Task: estimate the r2SCAN result for tetragonal LiZnPS4 (I-4, no. 82).
Answer: calculated band gap 3.08 eV
In the lab, it shows a band gap of 3.38 eV (powder, optical gap).

Task: estimate the HSE06 result for monoclinic TeSe2 (C2, no. 5).
Answer: calculated band gap 1.47 eV

Q: What does r2SCAN give for orthorhombic KNb5O13 (Pbcm, no. 57)?
A: The calculated band gap is 2.98 eV.

Task: estimate the r2SCAN result for orthorhombic LiFe2Al3 (Pmmm, no. 47).
Answer: calculated band gap 0.00 eV